{"compound": "Co2BaGe2", "space_group": "I4/mmm", "method": "SOGGA", "density of states within about 0.2 eV of the Fermi level [states/eV per atom]": 0.404}
{"compound": "CaSr3Cl4Br4", "space_group": "Cm", "method": "PBEsol", "mean electronic relative permittivity": 3.122, "long-wavelength refractive index (mean over directions)": 1.767}
{"compound": "PtZn2", "space_group": "P-3m1", "method": "r2SCAN+rVV10+SOC", "volume [Å³ per atom]": 14.3}
{"compound": "zinc-blende CdSe", "method": "TASK", "theoretical band gap [eV]": 1.96, "experiment": "band gap 1.7 eV (sphalerite, 300 K, direct)"}
{"compound": "NaBO2", "space_group": "I-42d", "method": "PET-MAD-S 1.6 (machine-learned potential)", "volume [Å³ per atom]": 8.4, "experiment": "NaBO2 (R-3c): volume 11.08 Å³/atom (diffraction)"}
{"compound": "CrB-type ScSi", "space_group": "Cmcm", "method": "HSE06", "density of states within about 0.2 eV of the Fermi level [states/eV per atom]": 0.404, "mean Fermi velocity [10⁵ m/s]": 5.657}
{"compound": "Au2Pb2BiSb", "space_group": "P-4m2", "method": "PBEsol", "remark": "doubtful", "density of states within about 0.4 eV of the Fermi level [states/eV per atom]": 0.346}
{"compound": "AgZnAsS4", "space_group": "I-4", "method": "evGW0@r2SCAN", "theoretical band gap [eV]": 2.89}